Calculated properties

Compound & Symmetry & Case & Method & Volume [Å³/atom] & lab value \\
\hline
InYAl2N4 & P-42m & - & SevenNet-0 (machine-learned potential) & 13.8 & - \\
CdPb$_{6}$Se$_{2}$Te$_{5}$ & R3m & - & GGA-PBE & 43.4 & - \\
Ag$_{6}$InSn & P4/mmm & under biaxial strain of +3% in the (001) plane & PET-OMat-S (machine-learned potential) & 19.3 & - \\
ice VIII (water) & - & - & PBE+D3(BJ) & 6.2 & volume = 6.20 Å³/atom (diffraction) \\
Cs$_{2}$AgTaS$_{4}$ & Fddd & ε_[001] = +1%, uniaxial & GGA-PBEsol & 31.7 & unstrained Cs2AgTaS4 (Fddd): volume = 32.40 Å³/atom (diffraction) \\
CuPt-ordered Ga$_{2}$PAs & R3m & - & PET-OMat-S (machine-learned potential) & 22.3 & - \\
PbSi3C2Ge2 & P3m1 & - & GFN1-xTB (tight binding) & 17.3 & - \\
In$_{5}$BN$_{3}$P$_{3}$ & Cm & - & MACE-MPA-0 (machine-learned potential) & 18.4 & - \\